formula & space group & theory & result & expt. \\
\hline
K2SiO3 & P21/c, No. 14 & optB86b-vdW & unit-cell parameter a 6.264 Å; unit-cell edge length b 12.746 Å; c lattice constant 15.732 Å; angle β between lattice vectors a and c 107.46 deg & - \\
V4Ba2Te3O18 & C2/c, No. 15 & PBE+U & unit-cell parameter a 20.469 Å; unit-cell edge length b 5.785 Å; c lattice constant 14.902 Å; angle β between lattice vectors a and c 99.23 deg & - \\
diopside (CaMgSi2O6) & C2/c & r²SCAN & unit-cell parameter a 9.759 Å; unit-cell edge length b 8.907 Å; c lattice constant 5.260 Å; angle β between lattice vectors a and c 105.99 deg & a = 9.747, b = 8.932, c = 5.249 Å (powder XRD, on the paper's own axes) \\
HoIr2 & Fd-3m & BLYP & unit-cell parameter a 7.672 Å & a = 7.503 Å (diffraction) \\
LiClO4 & Pnma, No. 62 & B3LYP & unit-cell parameter a 8.726 Å; unit-cell edge length b 7.001 Å; c lattice constant 4.917 Å & a = 8.657, b = 6.913, c = 4.832 Å (diffraction, on the paper's own axes) \\
covellite CuS & - & OFR2 & unit-cell parameter a 3.755 Å; c lattice constant 16.263 Å & a = 3.808, c = 16.463 Å (hexagonal) \\
monoclinic MoO2 & P21/c & PBE0 & unit-cell parameter a 5.531 Å; unit-cell edge length b 4.850 Å; c lattice constant 5.622 Å; angle β between lattice vectors a and c 119.66 deg & a = 4.86, c = 2.79 Å (distorted rutile, rutile-type subcell of distorted form, on the paper's own axes) \\
FeBr2 & P-3m1, No. 164 & rVV10 & unit-cell parameter a 3.749 Å; c lattice constant 6.149 Å & a = 3.78 Å (CdI2 type) \\